DFT results

BLYP predicts that MgY2NiAg [Cmmm] has a calculated energy band gap of 0.00 eV.
PET-OMat-S (machine-learned potential) predicts that TiNiCu [I4mm] (-1% uniaxial deformation along [110]) has a cell volume per atom of 12.8 Å³ per atom.
MACE-MPA-0 (machine-learned potential) gives Al3V3N8 [P-6] an E_form of -0.91 eV/atom.
r2SCAN meta-GGA predicts that PbZnSnSe4 [I-4] (-2% uniaxial deformation along [001]) has an average Poisson strain of 0.512 %.
When unstrained GaSe (P63/mmc) is measured, the volume is 24.24 Å³/atom (diffraction). r2SCAN+D3(BJ) gives 3R-GaSe ((0001) biaxial strain, ε = -1.2%) a cell volume per atom of 24.1 Å³ per atom.
r2SCAN meta-GGA gives AgSbTeSe [R3m] an E_form of -0.15 eV/atom.
HSE06+D3(BJ)-ATM gives ordered Sr0.5Ca0.5RuO3 [I-42m] (+3% uniaxial deformation along [110]) a calculated energy band gap of 0.00 eV.
DFT (PBEsol) predicts that LiAgTaNbO6 [R3] has a me* of 1.29 m₀.